Within rev-vdW-DF2, tetragonal AlAuTeSe [P4/nmm, No. 129] (under biaxial strain of -0.5% in the (001) plane) is found to have a cell parameter a of 3.805 Å, a unit cell dimension c of 12.89 Å, a volumetric mass density of 7.660 g/cm3, a mean nearest-neighbour distance of 2.621 Å, a distance from gold to the closest atom in its first coordination shell of 2.692 Å and a longest Au–neighbour distance in the first coordination sphere of 2.692 Å.
In2Al2As3Bi [R3m] was studied in SevenNet-0 (machine-learned potential), where its elastic constant C44 equals 14.90 GPa, its Poisson's ratio from the Hill-averaged bulk and shear moduli equals 0.349, its v_L (polycrystal) equals 3.590 km s⁻¹, its transverse acoustic velocity v_T in polycrystalline form equals 1.731 km s⁻¹ and its θ_D from the mean sound velocity equals 190.0 K.
Hf3Si3C4Ge2 [P3m1] was studied in rev-vdW-DF2, where its average volume per atom equals 15.6 Å³ per atom.
Within PBE, BaMnSb2 [I4/mmm] (-1.5% uniaxial strain along [110]) is found to have an average volume per atom of 30.5 Å³ per atom. As measured, unstrained BaMnSb2 (I4/mmm) has a volume of 31.22 Å³/atom (diffraction).
Within PBE, rhombohedral AlCuOSe [R3m, No. 160] is found to have a N(E) within ~0.2 eV of E_F of 0.139 states/eV per atom.
Within PBE, FeCoNi [Amm2] (+3% biaxial strain in the (001) plane) is found to have a N(E) within ~0.2 eV of E_F of 0.939 states/eV per atom, a spin polarisation near the Fermi level of -64.80 % and a maximum site-projected spin moment of 2.547 μB.
Within AM05, TaNiSi2 [Pmn21] is found to have a N(E) within ~0.2 eV of E_F of 0.506 states/eV per atom.
Within PET-OMat-S (machine-learned potential), orthorhombic CdLaLiAs2 [Pmmm, No. 47] is found to have an average volume per atom of 22.2 Å³ per atom.
Within GFN1-xTB (tight binding), monoclinic In4NPAs2 [Pm, No. 6] (Pm atomic arrangement with 62% mixed pairs) is found to have an average volume per atom of 24.3 Å³ per atom.
trigonal SnSiGe2 [P3m1, No. 156] (under biaxial strain of +2% in the (0001) plane) was studied in GFN1-xTB (tight binding), where its average volume per atom equals 26.3 Å³ per atom.
Within PBE, hexagonal Fe6ZrGe6 [P6/mmm, No. 191] (without spin polarization) is found to have an E − E_FM (reference started ferromagnetic) of 188.4 meV per Fe atom.
monoclinic VTa3C4 [P21/m, No. 11] (under biaxial strain of +2% in the (001) plane) was studied in PBEsol, where its cell parameter a equals 5.466 Å, its cell parameter along the b axis equals 3.160 Å, its unit cell dimension c equals 10.12 Å, its volumetric mass density equals 12.39 g/cm3, its mean nearest-neighbour distance equals 2.173 Å and its distance from carbon to the closest atom in its first coordination shell equals 2.097 Å.
trigonal AlGaN2 [P3m1, No. 156] (-1% uniaxial strain parallel to [11-20]) was studied in LDA, where its average volume per atom equals 10.8 Å³ per atom.
Within PBE, Fe4N [Pm-3m] (remark: doubtful) is found to have an average volume per atom of 10.9 Å³ per atom. When Fe4N (P-43m) is measured, the volume is 10.89 Å³/atom (diffraction).
tetragonal VSrSb2 [I4/mmm, No. 139] (under biaxial strain of +1% in the (110) plane) was studied in MACE-MPA-0 (machine-learned potential), where its average volume per atom equals 28.1 Å³ per atom.
CdSO4 [F-43m] (at 1.5 GPa) was studied in r2SCAN, where its average volume per atom equals 23.3 Å³ per atom. Experiment gives CdSO4 (Pmn21) at ambient pressure a volume of 12.12 Å³/atom (diffraction).
trigonal InB2AlN4 [P3m1, No. 156] was studied in PBE, where its directionally averaged hole effective mass (harmonic mean) equals 0.614 m0.
Within PBEsol, monoclinic Pt4GeSi3 [Pm, No. 6] is found to have a distance from germanium to the closest atom in its first coordination shell of 2.504 Å and a longest Ge–neighbour distance in the first coordination sphere of 2.909 Å.
Within PBE, c-silicon is found to have a polycrystalline shear modulus in the Voigt-Reuss-Hill approximation of 62.66 GPa, a Hill-averaged Young's modulus of 152.0 GPa, an E − E_lonsdaleite of -11.30 meV/atom, a Poisson's ratio from the Hill-averaged bulk and shear moduli of 0.213 and a Vickers hardness H_V from an empirical formula of 9.462 GPa. Experimentally, it has a shear modulus of 64.1 GPa, a Young's modulus of 160 GPa (298 K), a Poisson's ratio of 0.23 (polycrystal) and a Vickers hardness of 12 GPa.
orthorhombic CoYEr2 [Pnma, No. 62] was studied in PBE, where its cell parameter a equals 6.920 Å, its cell parameter along the b axis equals 9.337 Å and its unit cell dimension c equals 6.204 Å.
Within PET-OMAD-S (machine-learned potential), tetragonal HgSnSeTe [P4/mmm, No. 123] (remark: without LO-TO splitting) is found to have a highest-frequency Γ mode without LO–TO splitting of 145 1/cm.
trigonal Ga4N3As [P3m1, No. 156] was studied in PW91, where its N(E) within ~0.2 eV of E_F equals 0.129 states/eV per atom.
6H-silicon carbide (under biaxial strain of +1.6% in the (0001) plane) was studied in PBEsol, where its directionally averaged hole effective mass (harmonic mean) equals 0.495 m0. When SiC (6H, P63mc) is measured, the hole mass is 1 m_e (p-type, Hall measurements).
Within optB88-vdW, trigonal WHfS2Se2 [P3m1, No. 156] is found to have a N(E) within ~0.4 eV of E_F of 0.183 states/eV per atom.
monoclinic GaAlSc2Mg2O8 [Pm, No. 6] was studied in r2SCAN, where its calculated band gap equals 4.35 eV.
orthorhombic GaSc4Y3N8 [Pmmm, No. 47] (+2% uniaxial strain parallel to [100]) was studied in PET-MAD-S 1.6 (machine-learned potential), where its elastic strain energy equals 4.668 meV/atom and its tension-positive uniaxial stress equals 5.913 GPa.
Within PBE, cubic Y3BePS4 [P-43m, No. 215] is found to have a volumetric mass density of 3.564 g/cm3, a mean nearest-neighbour distance of 2.383 Å, a cell parameter a of 5.874 Å and an avg. NN distance at the Y site (6 neighbors) of 2.809 Å.
trigonal AlGaInSb3 [P3m1, No. 156] was studied in PBEsol, where its frequency of the lowest Γ-point optical mode (negative values denote imaginary frequencies) equals 33.56 1/cm.
cubic Rh3Ge [Pm-3m, No. 221] (same cell size and shape as Pd3Ge) was studied in WC, where its calculated band gap equals 0.00 eV.
Within HSEsol, trigonal GaInN2 [P3m1, No. 156] is found to have a calculated band gap of 1.23 eV. In the lab, In0.5Ga0.5N (alloy, wurtzite, P63mc) shows a band gap of 1.75 eV (film, 295 K, optical absorption).
Within CHGNet 0.3.0 (machine-learned potential), tetragonal Fe (iron) [I4/mmm, No. 139] is found to have an average volume per atom of 10.7 Å³ per atom. When Fe (Im-3m) is measured, the volume is 11.64 Å³/atom (10 K, diffraction).
A sheet of Sb2SSeTe (under an in-plane biaxial strain of +1.5%) was studied in MACE-MPA-0 (machine-learned potential), where its frequency of the lowest Γ-point optical mode (negative values denote imaginary frequencies) equals 36.67 1/cm.